Computed values

At the r2SCAN level, Sn2Te5 in C2/m shows a theoretical band gap of 0.52 eV.
At the r2SCAN level, CsAlTiO4 in Imm2, #44 shows a volume of 18.4 Å³/atom.
According to RPBE, Pd3S4(331) surface in Fd-3m, #227 has a work function of 5.20 eV.
According to HSE06, FeB2 in Pnma has a theoretical least direct gap of 1.40 eV.
According to r2SCAN+rVV10, PtPb2 in I4/mcm, #140 has a formation energy of -0.17 eV/atom.
According to r2SCAN+rVV10, Ag8Hg3Sn4TaSe16 in P1, #1 has a magnetic moment of 0.00 μB/atom.
At the the study of adsorption in BEEF-vdW (on RPBE's structures) level, Ti2SiN(10-10) surface in P63/mmc, #194 (slab: large) shows a spread of the adsorption energy of H over BEEF-vdW's ensemble of 0.16 eV, a spread of the adsorption energy of S over BEEF-vdW's ensemble of 0.12 eV and a spread of the adsorption energy of H less that of S over BEEF-vdW's ensemble of 0.22 eV.
At the HSE06 level, epsilon-Ag2V4O11 in C2/m shows a theoretical band gap of 1.89 eV. In the lab, Ag2V4O11 (C2/m) shows a band gap of 2.0 eV (nanostructure, diffuse reflectance).
At the r2SCAN+U level, trirutile Ta2VO6(110) surface shows an adsorption energy of NH3 on a metal or metalloid ion of -1.32 eV.
According to r2SCAN, NbMnGe in P-62m has a density of 7.92 g/cm³, an energy above competing phases of -58 meV/atom, a cohesive energy of 4.94 eV/atom and a states at Fermi level of 0.57 per eV per atom.
At the the study of doping limits (r2SCAN+rVV10, against HSE06's band edges) level, sphalerite-type CdSe shows a n-type doping limit below the conduction-band bottom of -0.88 eV and a p-type doping limit above the valence-band top of -0.19 eV.
At the r2SCAN+U level, double perovskite Ca2FeTaO6 shows a formation energy of -3.02 eV/atom.
At the r2SCAN+rVV10 level, NiGeSb in Pbca, #61 shows a formation energy of -0.16 eV/atom.
At the r2SCAN level, Ca2AuZn in Amm2, #38 shows a volume of 25.6 Å³/atom.
At the r2SCAN+rVV10 level, AgGaSnSe4(121) surface in I-4, #82 shows a surface energy of 0.56 J/m2.
According to HSE06, Ba3MgSb2O9 in P63/mmc, #194 has a theoretical band gap of 4.79 eV.
According to HSE06, MgScAlO4 in P21/m, #11 has a theoretical band gap of 6.14 eV.
According to r2SCAN+rVV10, Sc5Ru(001) surface in C2/m, #12 has a surface energy of 1.44 J/m2.
According to r2SCAN, CeNiCu(20-1) surface in C2/m, #12 (remark: on (20−1), with the saddle 2.03 eV below the gas) has a barrier to splitting gaseous CO2 in r2SCAN of 0.00 eV.
According to PBE0, Ba17Ca9LaO27 in P3m1, #156 has a density of 5.46 g/cm³ and an energy above competing phases of 95 meV/atom.
According to r2SCAN, Ni4Si5(10-13) surface in P63/mmc, #194 (NSP calculation) has a surface energy of 1.60 J/m2.
According to r2SCAN+rVV10, AgBSe2 in I-42d, #122 has a formation energy of -0.13 eV/atom.
At the r2SCAN level, SrNi10As6 in Pnma shows a bulk modulus of 132 GPa.
At the the study of doping limits (r2SCAN+rVV10, against HSE06's band edges) level, spinel Y2MgTe4 shows a n-type doping limit below the conduction-band bottom of -0.75 eV, a p-type doping limit above the valence-band top of 0.01 eV and a higher doping limit of 0.01 eV.